Calculated properties

NiBr2 (nickel bromide), ultrathin sheet / LDA / net magnetic moment: 0.67 μB/atom
EuCd2SbAs (P3m1), 1 + 1 superlattice / RPBE / net magnetic moment: 1.40 μB/atom
Co8RuPd (P2/m), 1 + 1 superlattice / r²SCAN / net magnetic moment: 1.59 μB/atom
NiCoFe (P3m1) / PW91 / net magnetic moment: 1.54 μB/atom; vs lab value: Fe0.333Co0.333Ni0.333 (alloy, Fm-3m): saturation moment per atom = 1.702 μB (5 K, SQUID magnetometry)
CrMnN2F2 (Cmm2), 2 + 2 superlattice / GGA-PBEsol / net magnetic moment: 0.83 μB/atom
FeScBi2O6 (R3), 2 + 2 superlattice / AM05 / net magnetic moment: 0.50 μB/atom
VS2 (vanadium disulfide) (I-42d) / GGA-PBE / net magnetic moment: 0.33 μB/atom
CoNiCu2 (P2/m), 1 + 1 superlattice / GGA-PBE / net magnetic moment: 0.55 μB/atom
Bi2MnTe4, ultrathin sheet / GGA-PBE / net magnetic moment: 0.71 μB/atom
Cs2V2I3Br3 (P-6m2), 1 + 1 superlattice / r²SCAN / net magnetic moment: 0.60 μB/atom
NiCdS2 (P3m1) / AM05 / net magnetic moment: 0.31 μB/atom
FeCrN2 (P3m1) / LDA / net magnetic moment: 0.37 μB/atom
Ce2TeI2, sheet, two layers, parallel, I over Ce / GGA-PBEsol / net magnetic moment: 0.46 μB/atom
Cu4Ag2NiCo (P4/mmm), 1 + 1 superlattice / r²SCAN (remark: not the ground state) / net magnetic moment: 0.25 μB/atom
CrMoNi6 (Pmm2), 1 + 1 superlattice / GGA-PBE / net magnetic moment: 0.22 μB/atom
ordered Sr0.5Ca0.5CoO2 (P4/mmm), 2 + 2 superlattice / WC / net magnetic moment: 0.53 μB/atom
CrVS4 (P2221), 2 + 2 superlattice / GGA-PBE / net magnetic moment: 0.50 μB/atom
Ru2CoMnO6 (R3), 1 + 1 superlattice / GGA-PBEsol (remark: not the ground state) / net magnetic moment: 0.51 μB/atom
CoMnSi (P63/mmc) / LDA / net magnetic moment: 0.75 μB/atom
SbAsFeGaO6 (R3), 1 + 1 superlattice / r²SCAN (remark: not the ground state) / net magnetic moment: 0.50 μB/atom
Al2GaTiSb2As2 (Pmm2), 4 + 4 superlattice / rVV10 / net magnetic moment: 0.12 μB/atom
NiPtFeMn (P4mm) / GGA-PBE / net magnetic moment: 1.80 μB/atom
Ni3Ir (R-3m) / r²SCAN+rVV10 / net magnetic moment: 0.77 μB/atom
NiPdPtCo (Pmmm) / GGA-PBEsol / net magnetic moment: 0.86 μB/atom